ordered Sn0.125Ge0.25Si0.625 (P3m1) by DFT-r2SCAN => atomic volume 22 A^3/atom
niobium monophosphide (NbP) (I4_1md), uniaxially strained by +1.5% along [001] by DFT-PBE (remark: without LO-TO splitting) => highest-frequency Γ mode without LO–TO splitting 376 cm^-1; vs experiment: unstrained NbP (non-centrosymmetric body-centred tetragonal (NbAs type), I41md): highest zone-centre phonon 389.2 cm⁻¹ (single crystal, 300 K, polarized micro-Raman)
BiLa2MgO6 (R-3), P = 8 GPa by DFT-PBEsol => lattice constant a 5.809 Å, c-axis length 13.49 Å, calculated density 7.673 g/cc, average distance from each atom to its closest neighbor 2.098 Å, distance from lanthanum to the closest atom in its first coordination shell 2.318 Å, maximum first-shell bond length around lanthanum 2.318 Å
Ga3InNSb3 (R3m) by PET-OMAD-S (machine-learned potential) => lowest zone-center optical phonon frequency (negative if imaginary) 47.26 cm^-1
SnBa2GeF8 (P4mm) by vdW-DF-C09 => directional harmonic mean hole mass ⟨1/m_h*⟩⁻¹ 3.485 m_e
otavite (CdCO3) (R-3c), +1.5% biaxial strain in the (10-10) plane, other dimensions held by PET-OMAD-S (machine-learned potential) => E(ε) − E(0) 3.312 meV atom⁻¹, avg. in-plane stress (+ = tension) 2.990 GPa
Ni4CoSi10 (C2/m) by MACE-MPA-0 (machine-learned potential) => lowest zone-center optical phonon frequency (negative if imaginary) 96.76 cm^-1
TaCo2Ti (P4/mmm), under +1.2% shear between [001] and [110] by DFT-PBEsol => density of states within about 0.4 eV of the Fermi energy 1.083 states/eV per atom, largest atomic spin magnetic moment 0.833 Bohr magnetons, E(ε) − E(0) 0.425 meV atom⁻¹, τ 0.870 GPa
PbHgS2 (R3m), at 4.5 GPa by r2SCAN+D3(BJ) => volume change -5.737 %
NaSc2AuO4 (C2/m), -1.6% uniaxial strain along [100] by DFT-PBE => maximum first-shell bond length around scandium 2.202 Å, average transverse strain 0.545 %
HfPbBa2O6 (Fm-3m) by DFT-r2SCAN => lowest zone-center optical phonon frequency (negative if imaginary) -67.11 cm^-1
OsZr (Pm-3m) by DFT-PBEsol => density of states within about 0.2 eV of the Fermi energy 0.203 states/eV per atom, ⟨v_F⟩ 9.356 10⁵ m/s, arithmetic mean of the Voigt and Reuss shear moduli 109.0 GPa, modulus of elasticity (Hill average) 282.2 GPa, C11 401.9 GPa, C12 142.1 GPa
Sn2Zn2Au (Ccc2), uniaxially strained by +0.75% along [010] by PBE+D3(BJ) => density of states within about 0.2 eV of the Fermi energy 0.389 states/eV per atom
ReW3Se8 (P-6m2) by PBE+D3(BJ) => atomic volume 20 A^3/atom
ordered Cd0.5Zn0.5Te (P3m1), under biaxial strain of +3% in the (0001) plane, other dimensions fixed by DFT-HSE06 => calculated energy band gap 1.5 eV
gallium monoselenide (GaSe), freestanding sheet by DFT-PBE => lowest zone-center optical phonon frequency (negative if imaginary) 55.62 cm^-1
Al6Cu2PdMn3 (P2/m), P = 4.5 GPa by DFT-PBE => net spin moment 0.5 μ_B/atom
ordered AlP0.4As0.6 (R3m) by PET-OMat-S (machine-learned potential) => lowest zone-center optical phonon frequency (negative if imaginary) 54.77 cm^-1
CuNi2Co (P2/m), -1.2% isotropic strain within the (010) plane by MACE-MPA-0 (machine-learned potential) => E(ε) − E(0) 3.661 meV atom⁻¹, avg. in-plane stress (+ = tension) -4.434 GPa
NiRu3Si8 (Cmmm) by DFT-r2SCAN => density of states within about 0.4 eV of the Fermi energy 0.418 states/eV per atom
Ga3In2P3As2 (Cm), -1.5% isotropic strain within the (100) plane by HSE06@PBE => calculated energy band gap 1.3 eV
ruthenium diphosphide (RuP2) (Pnnm), using the RuAs2 cell parameters by DFT-PBE => elastic Debye temperature θ_D 543.8 K
SnTaS4, freestanding sheet, under an in-plane biaxial strain of +3% by DFT-PBE => density of states within about 0.2 eV of the Fermi energy 0.392 states/eV per atom, E(ε) − E(0) 14.65 meV atom⁻¹, mean in-plane stress (σ_xx + σ_yy)/2 (negative in compression) 2.044 N/m
Sc2GaAlN4 (R3m) by PET-OMat-S (machine-learned potential) => bulk modulus 203 GPa
Nb2TaSrO6 (Amm2), -2% isotropic strain within the (100) plane by DFT (LDA) (remark: doubtful) => E(ε) − E(0) 11.97 meV atom⁻¹
CrMo2NbN4 (P2/m), +3% isotropic strain within the (100) plane by AM05 => calculated energy band gap 0.0 eV
CuPt-ordered Ga2PAs (R3m), +1.5% uniaxial strain along [11-20] by MACE-MPA-0+D3(BJ) (machine-learned potential) (remark: without LO-TO splitting) => highest-frequency Γ mode without LO–TO splitting 347 cm^-1
PtFe6Mn (Cmmm) by DFT-PBE => atomic volume 12 A^3/atom
Ga2InN3 (I-4m2), +2% isotropic strain within the (001) plane by DFT-r2SCAN => E(ε) − E(0) 6.562 meV atom⁻¹, avg. in-plane stress (+ = tension) 4.037 GPa
CSiGe2 (R3m) by SevenNet-0 (machine-learned potential) => formation energy per atom 0.5 eV atom⁻¹
Al2InSb3 (Imm2) by DFT-PBE => formation energy per atom -0.1 eV atom⁻¹
ordered Hf0.25Zr0.75O2 (P-4m2), -3% [001] uniaxial strain, lateral dimensions fixed by DFT-PBE => calculated smallest direct gap 3.985 eV